{"compound": "La6UO12", "space_group": "R-3", "method": "Boltzmann equation in r2SCAN", "coherence fraction κ_C/(κ_P + κ_C) at 300 K from r2SCAN BTE calculations [%]": 9.29, "lattice thermal conductivity anisotropy ratio κ_max/κ_min at 300 K (BTE, r2SCAN)": 1.21, "300 K lattice thermal conductivity (LTC) in the lowest-κ direction from r2SCAN Boltzmann transport calculations [W/(m·K)]": 4.14, "mean relative spectral width of the phonon modes at 300 K from Boltzmann transport theory at the r²SCAN level [%]": 2.36, "average lattice thermal conductivity at 300 K for a grain size of 20 nm (r2SCAN) [W/(m·K)]": 1.86}
{"compound": "lutetium gallium oxide LuGaO3", "space_group": "No. 185", "method": "Boltzmann equation in r2SCAN", "coherence fraction κ_C/(κ_P + κ_C) at 300 K from r2SCAN BTE calculations [%]": 4.07, "lattice thermal conductivity anisotropy ratio κ_max/κ_min at 300 K (BTE, r2SCAN)": 1.21, "300 K lattice thermal conductivity (LTC) in the lowest-κ direction from r2SCAN Boltzmann transport calculations [W/(m·K)]": 14.31, "mean relative spectral width of the phonon modes at 300 K from Boltzmann transport theory at the r²SCAN level [%]": 1.86, "directionally averaged lattice contribution to the thermal conductivity at 300 K (DFT, r2SCAN) [W/(m·K)]": 15.29}
{"compound": "zinc telluride (ZnTe)", "method": "Boltzmann equation in r2SCAN+rVV10", "coherence fraction κ_C/(κ_P + κ_C) at 300 K from r2SCAN BTE calculations [%]": 0.71, "lattice thermal conductivity anisotropy ratio κ_max/κ_min at 300 K (BTE, r2SCAN)": 1.00, "300 K lattice thermal conductivity (LTC) in the lowest-κ direction from r2SCAN Boltzmann transport calculations [W/(m·K)]": 20.58, "mean relative spectral width of the phonon modes at 300 K from Boltzmann transport theory at the r²SCAN level [%]": 1.07, "average κ_lat (r2SCAN+vdW, 300 K) [W/(m·K)]": 20.58, "expt.": "thermal conductivity = 0.18 W/(cm K), or 18 W/(m K) (cubic, 300 K)"}
{"compound": "La2(CN2)3", "space_group": "C2/m", "method": "Boltzmann equation in r2SCAN", "coherence fraction κ_C/(κ_P + κ_C) at 300 K from r2SCAN BTE calculations [%]": 4.64, "lattice thermal conductivity anisotropy ratio κ_max/κ_min at 300 K (BTE, r2SCAN)": 2.23, "smallest principal value of the lattice thermal conductivity tensor at 300 K calculated with the r²SCAN functional [W/(m·K)]": 3.36, "mean relative spectral width of the phonon modes at 300 K from Boltzmann transport theory at the r²SCAN level [%]": 2.68, "κ_l,avg (300 K, phonon BTE, r2SCAN) [W/(m·K)]": 5.08}
{"compound": "AgGa5Te8", "space_group": "P-42m", "method": "Boltzmann equation in r2SCAN+rVV10", "coherence fraction κ_C/(κ_P + κ_C) at 300 K from r2SCAN BTE calculations [%]": 3.66, "lattice thermal conductivity anisotropy ratio κ_max/κ_min at 300 K (BTE, r2SCAN)": 2.78, "300 K lattice thermal conductivity (LTC) in the lowest-κ direction from r2SCAN Boltzmann transport calculations [W/(m·K)]": 1.24, "mean relative spectral width of the phonon modes at 300 K from Boltzmann transport theory at the r²SCAN level [%]": 1.34, "κ_l,avg (300 K, phonon BTE, r2SCAN) [W/(m·K)]": 2.70, "expt.": "AgGa5Te8 (I41/a): thermal conductivity = 0.54 W/(m K) (polycrystal, 295 K, laser flash)"}
{"compound": "YAsP4", "space_group": "No. 11", "method": "Boltzmann equation in r2SCAN", "coherence fraction κ_C/(κ_P + κ_C) at 300 K from r2SCAN BTE calculations [%]": 1.03, "lattice thermal conductivity anisotropy ratio κ_max/κ_min at 300 K (BTE, r2SCAN)": 1.52, "300 K lattice thermal conductivity (LTC) in the lowest-κ direction from r2SCAN Boltzmann transport calculations [W/(m·K)]": 6.07, "mean relative phonon linewidth at 300 K (r2SCAN) [%]": 0.8, "directionally averaged lattice contribution to the thermal conductivity at 300 K (DFT, r2SCAN) [W/(m·K)]": 8.09}
{"compound": "CuGeAsS", "space_group": "No. 160", "method": "Boltzmann equation in r2SCAN", "coherence fraction κ_C/(κ_P + κ_C) at 300 K from r2SCAN BTE calculations [%]": 0.55, "mean relative spectral width of the phonon modes at 300 K from Boltzmann transport theory at the r²SCAN level [%]": 1.36}
{"compound": "Sn3GeO8", "space_group": "No. 71", "method": "Boltzmann equation in r2SCAN", "coherence fraction κ_C/(κ_P + κ_C) at 300 K from r2SCAN BTE calculations [%]": 1.40, "lattice thermal conductivity anisotropy ratio κ_max/κ_min at 300 K (BTE, r2SCAN)": 1.56, "300 K lattice thermal conductivity (LTC) in the lowest-κ direction from r2SCAN Boltzmann transport calculations [W/(m·K)]": 22.19, "mean relative spectral width of the phonon modes at 300 K from Boltzmann transport theory at the r²SCAN level [%]": 1.04, "directionally averaged lattice contribution to the thermal conductivity at 300 K (DFT, r2SCAN) [W/(m·K)]": 26.6}
{"compound": "RbScPo2", "space_group": "No. 166", "method": "Boltzmann equation in r2SCAN", "coherence fraction κ_C/(κ_P + κ_C) at 300 K from r2SCAN BTE calculations [%]": 4.60, "lattice thermal conductivity anisotropy ratio κ_max/κ_min at 300 K (BTE, r2SCAN)": 1.22, "300 K lattice thermal conductivity (LTC) in the lowest-κ direction from r2SCAN Boltzmann transport calculations [W/(m·K)]": 1.93, "mean relative spectral width of the phonon modes at 300 K from Boltzmann transport theory at the r²SCAN level [%]": 3.66, "directionally averaged lattice contribution to the thermal conductivity at 300 K (DFT, r2SCAN) [W/(m·K)]": 2.22}
{"compound": "BaGeO3", "space_group": "P-1", "method": "Boltzmann equation in r2SCAN", "coherence fraction κ_C/(κ_P + κ_C) at 300 K from r2SCAN BTE calculations [%]": 20.61, "maximum-to-minimum directional phonon thermal conductivity ratio at 300 K from the r²SCAN functional": 1.63, "smallest principal value of the lattice thermal conductivity tensor at 300 K calculated with the r²SCAN functional [W/(m·K)]": 1.05, "mean relative phonon linewidth at 300 K (r2SCAN) [%]": 2.9, "κ_l,avg (300 K, phonon BTE, r2SCAN) [W/(m·K)]": 1.38}
{"compound": "spinel ZnSc2O4", "method": "Boltzmann equation in r2SCAN", "coherence fraction κ_C/(κ_P + κ_C) at 300 K from r2SCAN BTE calculations [%]": 3.54, "lattice thermal conductivity anisotropy ratio κ_max/κ_min at 300 K (BTE, r2SCAN)": 1.00, "smallest principal value of the lattice thermal conductivity tensor at 300 K calculated with the r²SCAN functional [W/(m·K)]": 15.3, "mean relative spectral width of the phonon modes at 300 K from Boltzmann transport theory at the r²SCAN level [%]": 1.76, "κ_l,avg (300 K, phonon BTE, r2SCAN) [W/(m·K)]": 15.31}
{"compound": "LaAgOTe", "space_group": "No. 129", "method": "Boltzmann equation in r2SCAN", "coherence fraction κ_C/(κ_P + κ_C) at 300 K from r2SCAN BTE calculations [%]": 9.90, "lattice thermal conductivity anisotropy ratio κ_max/κ_min at 300 K (BTE, r2SCAN)": 2.55, "300 K lattice thermal conductivity (LTC) in the lowest-κ direction from r2SCAN Boltzmann transport calculations [W/(m·K)]": 0.67, "mean relative phonon linewidth at 300 K (r2SCAN) [%]": 7.2, "κ_l,avg (300 K, phonon BTE, r2SCAN) [W/(m·K)]": 1.37}
{"compound": "Ca3(BO3)P", "space_group": "No. 194", "method": "Boltzmann equation in r2SCAN", "coherence fraction κ_C/(κ_P + κ_C) at 300 K from r2SCAN BTE calculations [%]": 9.91, "lattice thermal conductivity anisotropy ratio κ_max/κ_min at 300 K (BTE, r2SCAN)": 1.15, "smallest principal value of the lattice thermal conductivity tensor at 300 K calculated with the r²SCAN functional [W/(m·K)]": 3.18, "mean relative spectral width of the phonon modes at 300 K from Boltzmann transport theory at the r²SCAN level [%]": 2.46, "κ_l,avg (300 K, phonon BTE, r2SCAN) [W/(m·K)]": 3.33}
{"compound": "rubidium potassium silver phosphide RbK2Ag3P2", "space_group": "No. 166", "method": "Boltzmann equation in r2SCAN+rVV10", "coherence fraction κ_C/(κ_P + κ_C) at 300 K from r2SCAN BTE calculations [%]": 7.50, "lattice thermal conductivity anisotropy ratio κ_max/κ_min at 300 K (BTE, r2SCAN)": 1.01, "300 K lattice thermal conductivity (LTC) in the lowest-κ direction from r2SCAN Boltzmann transport calculations [W/(m·K)]": 1.31, "mean relative spectral width of the phonon modes at 300 K from Boltzmann transport theory at the r²SCAN level [%]": 2.73, "κ_l,avg (300 K, phonon BTE, r2SCAN) [W/(m·K)]": 1.31}
{"compound": "calcium hafnium oxide Ca6HfO8", "space_group": "No. 225", "method": "Boltzmann equation in r2SCAN", "coherence fraction κ_C/(κ_P + κ_C) at 300 K from r2SCAN BTE calculations [%]": 4.74, "lattice thermal conductivity anisotropy ratio κ_max/κ_min at 300 K (BTE, r2SCAN)": 1.00, "300 K lattice thermal conductivity (LTC) in the lowest-κ direction from r2SCAN Boltzmann transport calculations [W/(m·K)]": 7.56, "mean relative spectral width of the phonon modes at 300 K from Boltzmann transport theory at the r²SCAN level [%]": 1.77, "κ_l,avg (300 K, phonon BTE, r2SCAN) [W/(m·K)]": 7.56, "average lattice thermal conductivity at 300 K for a grain size of 20 nm (r2SCAN) [W/(m·K)]": 2.81}
{"compound": "Sr3GeO", "space_group": "No. 62", "method": "Boltzmann equation in r2SCAN", "coherence fraction κ_C/(κ_P + κ_C) at 300 K from r2SCAN BTE calculations [%]": 15.38, "maximum-to-minimum directional phonon thermal conductivity ratio at 300 K from the r²SCAN functional": 1.08, "smallest principal value of the lattice thermal conductivity tensor at 300 K calculated with the r²SCAN functional [W/(m·K)]": 1.94, "mean relative phonon linewidth at 300 K (r2SCAN) [%]": 2.8, "κ_l,avg (300 K, phonon BTE, r2SCAN) [W/(m·K)]": 2.01}
{"compound": "HfZrSeS5", "space_group": "No. 6", "method": "Boltzmann equation in r2SCAN+D4", "coherence fraction κ_C/(κ_P + κ_C) at 300 K from r2SCAN BTE calculations [%]": 1.22, "κ_l,avg (300 K, phonon BTE, r2SCAN) [W/(m·K)]": 9.04, "r2SCAN+vdW average phonon linewidth-to-frequency ratio at 300 K [%]": 1.4, "300 K lattice thermal conductivity (LTC) in the lowest-κ direction from r2SCAN Boltzmann transport calculations [W/(m·K)]": 1.22, "κ_lat anisotropy (most conductive over least conductive direction) at T = 300 K in r2SCAN with a dispersion correction": 14.0}
{"compound": "Cd4BeTe5", "space_group": "I-4", "method": "Boltzmann equation in r2SCAN", "coherence fraction κ_C/(κ_P + κ_C) at 300 K from r2SCAN BTE calculations [%]": 2.24, "lattice thermal conductivity anisotropy ratio κ_max/κ_min at 300 K (BTE, r2SCAN)": 1.14, "300 K lattice thermal conductivity (LTC) in the lowest-κ direction from r2SCAN Boltzmann transport calculations [W/(m·K)]": 3.53, "mean relative spectral width of the phonon modes at 300 K from Boltzmann transport theory at the r²SCAN level [%]": 1.34, "directionally averaged lattice contribution to the thermal conductivity at 300 K (DFT, r2SCAN) [W/(m·K)]": 3.87}
{"compound": "InAsTe3", "space_group": "P21/m", "method": "Boltzmann equation in r2SCAN+rVV10", "coherence fraction κ_C/(κ_P + κ_C) at 300 K from r2SCAN BTE calculations [%]": 17.55, "r2SCAN+vdW average phonon linewidth-to-frequency ratio at 300 K [%]": 5.0}
{"compound": "SnGe4Te4Se", "space_group": "No. 160", "method": "Boltzmann equation in r2SCAN+rVV10", "coherence fraction κ_C/(κ_P + κ_C) at 300 K from r2SCAN BTE calculations [%]": 10.00, "lattice thermal conductivity anisotropy ratio κ_max/κ_min at 300 K (BTE, r2SCAN)": 1.95, "300 K lattice thermal conductivity (LTC) in the lowest-κ direction from r2SCAN Boltzmann transport calculations [W/(m·K)]": 1.51, "mean relative spectral width of the phonon modes at 300 K from Boltzmann transport theory at the r²SCAN level [%]": 1.80, "κ_l,avg (300 K, phonon BTE, r2SCAN) [W/(m·K)]": 2.47}
{"compound": "Zn2TeSe", "space_group": "P3m1", "method": "Boltzmann equation in r2SCAN+rVV10", "coherence fraction κ_C/(κ_P + κ_C) at 300 K from r2SCAN BTE calculations [%]": 0.47, "lattice thermal conductivity anisotropy ratio κ_max/κ_min at 300 K (BTE, r2SCAN)": 1.10, "300 K lattice thermal conductivity (LTC) in the lowest-κ direction from r2SCAN Boltzmann transport calculations [W/(m·K)]": 10.64, "mean relative spectral width of the phonon modes at 300 K from Boltzmann transport theory at the r²SCAN level [%]": 1.02, "average κ_lat (r2SCAN+vdW, 300 K) [W/(m·K)]": 11.33}
{"compound": "Nb3N2", "space_group": "R-3c", "method": "Boltzmann equation in r2SCAN+rVV10", "coherence fraction κ_C/(κ_P + κ_C) at 300 K from r2SCAN BTE calculations [%]": 0.17, "mean relative spectral width of the phonon modes at 300 K from Boltzmann transport theory at the r²SCAN level [%]": 0.14}
{"compound": "K2MgTe2", "space_group": "Ibam", "method": "Boltzmann equation in r2SCAN", "coherence fraction κ_C/(κ_P + κ_C) at 300 K from r2SCAN BTE calculations [%]": 10.82, "lattice thermal conductivity anisotropy ratio κ_max/κ_min at 300 K (BTE, r2SCAN)": 2.14, "300 K lattice thermal conductivity (LTC) in the lowest-κ direction from r2SCAN Boltzmann transport calculations [W/(m·K)]": 0.54, "mean relative spectral width of the phonon modes at 300 K from Boltzmann transport theory at the r²SCAN level [%]": 3.61, "directionally averaged lattice contribution to the thermal conductivity at 300 K (DFT, r2SCAN) [W/(m·K)]": 0.811}
{"compound": "calcium copper oxide CaCu2O4", "space_group": "No. 88", "method": "Boltzmann equation in r2SCAN", "coherence fraction κ_C/(κ_P + κ_C) at 300 K from r2SCAN BTE calculations [%]": 1.96, "lattice thermal conductivity anisotropy ratio κ_max/κ_min at 300 K (BTE, r2SCAN)": 1.33, "300 K lattice thermal conductivity (LTC) in the lowest-κ direction from r2SCAN Boltzmann transport calculations [W/(m·K)]": 15.01, "mean relative spectral width of the phonon modes at 300 K from Boltzmann transport theory at the r²SCAN level [%]": 0.96, "directionally averaged lattice contribution to the thermal conductivity at 300 K (DFT, r2SCAN) [W/(m·K)]": 16.67}
{"compound": "magnesium gallium selenide Mg2Ga2Se5", "space_group": "No. 164", "method": "Boltzmann equation in r2SCAN+rVV10", "coherence fraction κ_C/(κ_P + κ_C) at 300 K from r2SCAN BTE calculations [%]": 2.24, "κ_lat anisotropy (most conductive over least conductive direction) at T = 300 K in r2SCAN with a dispersion correction": 7.5, "300 K lattice thermal conductivity (LTC) in the lowest-κ direction from r2SCAN Boltzmann transport calculations [W/(m·K)]": 1.00, "r2SCAN+vdW average phonon linewidth-to-frequency ratio at 300 K [%]": 2.1, "κ_l,avg (300 K, phonon BTE, r2SCAN) [W/(m·K)]": 5.33}
{"compound": "MgAgAs-type hafnium nickel stannide", "method": "Boltzmann equation in r2SCAN", "coherence fraction κ_C/(κ_P + κ_C) at 300 K from r2SCAN BTE calculations [%]": 0.41, "lattice thermal conductivity anisotropy ratio κ_max/κ_min at 300 K (BTE, r2SCAN)": 1.00, "300 K lattice thermal conductivity (LTC) in the lowest-κ direction from r2SCAN Boltzmann transport calculations [W/(m·K)]": 19.07, "mean relative spectral width of the phonon modes at 300 K from Boltzmann transport theory at the r²SCAN level [%]": 0.53, "directionally averaged lattice contribution to the thermal conductivity at 300 K (DFT, r2SCAN) [W/(m·K)]": 19.07, "expt.": "thermal conductivity = 6.7 W/(m K) (half-Heusler, 298 K)"}
{"compound": "rutile magnesium difluoride", "space_group": "No. 136", "method": "Boltzmann equation in r2SCAN", "coherence fraction κ_C/(κ_P + κ_C) at 300 K from r2SCAN BTE calculations [%]": 2.00, "lattice thermal conductivity anisotropy ratio κ_max/κ_min at 300 K (BTE, r2SCAN)": 1.60, "300 K lattice thermal conductivity (LTC) in the lowest-κ direction from r2SCAN Boltzmann transport calculations [W/(m·K)]": 18.68, "mean relative spectral width of the phonon modes at 300 K from Boltzmann transport theory at the r²SCAN level [%]": 1.20, "directionally averaged lattice contribution to the thermal conductivity at 300 K (DFT, r2SCAN) [W/(m·K)]": 22.4, "expt.": "thermal conductivity = 15 W/(m K) (293 K)"}
{"compound": "CuGeF6", "space_group": "No. 2", "method": "Boltzmann equation in r2SCAN", "coherence fraction κ_C/(κ_P + κ_C) at 300 K from r2SCAN BTE calculations [%]": 6.65, "mean relative spectral width of the phonon modes at 300 K from Boltzmann transport theory at the r²SCAN level [%]": 2.78}
{"compound": "α-lithia", "method": "Boltzmann equation in r2SCAN", "coherence fraction κ_C/(κ_P + κ_C) at 300 K from r2SCAN BTE calculations [%]": 2.80, "lattice thermal conductivity anisotropy ratio κ_max/κ_min at 300 K (BTE, r2SCAN)": 1.00, "300 K lattice thermal conductivity (LTC) in the lowest-κ direction from r2SCAN Boltzmann transport calculations [W/(m·K)]": 22.40, "mean relative spectral width of the phonon modes at 300 K from Boltzmann transport theory at the r²SCAN level [%]": 2.07, "directionally averaged lattice contribution to the thermal conductivity at 300 K (DFT, r2SCAN) [W/(m·K)]": 22.4}
{"compound": "lithium aluminum diselenide (LiAlSe2)", "space_group": "No. 33", "method": "Boltzmann equation in r2SCAN", "coherence fraction κ_C/(κ_P + κ_C) at 300 K from r2SCAN BTE calculations [%]": 1.00, "lattice thermal conductivity anisotropy ratio κ_max/κ_min at 300 K (BTE, r2SCAN)": 1.15, "300 K lattice thermal conductivity (LTC) in the lowest-κ direction from r2SCAN Boltzmann transport calculations [W/(m·K)]": 8.56, "mean relative spectral width of the phonon modes at 300 K from Boltzmann transport theory at the r²SCAN level [%]": 1.20, "directionally averaged lattice contribution to the thermal conductivity at 300 K (DFT, r2SCAN) [W/(m·K)]": 9.15}
{"compound": "manganese tantalum oxide MnTaO4", "space_group": "No. 2", "method": "Boltzmann equation in r2SCAN", "coherence fraction κ_C/(κ_P + κ_C) at 300 K from r2SCAN BTE calculations [%]": 4.47, "mean relative phonon linewidth at 300 K (r2SCAN) [%]": 1.6}
{"compound": "SnP2S6", "space_group": "No. 146", "method": "Boltzmann equation in r2SCAN+rVV10", "coherence fraction κ_C/(κ_P + κ_C) at 300 K from r2SCAN BTE calculations [%]": 1.18, "lattice thermal conductivity anisotropy ratio κ_max/κ_min at 300 K (BTE, r2SCAN)": 5.02, "300 K lattice thermal conductivity (LTC) in the lowest-κ direction from r2SCAN Boltzmann transport calculations [W/(m·K)]": 1.51, "mean relative spectral width of the phonon modes at 300 K from Boltzmann transport theory at the r²SCAN level [%]": 1.17, "κ_l,avg (300 K, phonon BTE, r2SCAN) [W/(m·K)]": 5.55}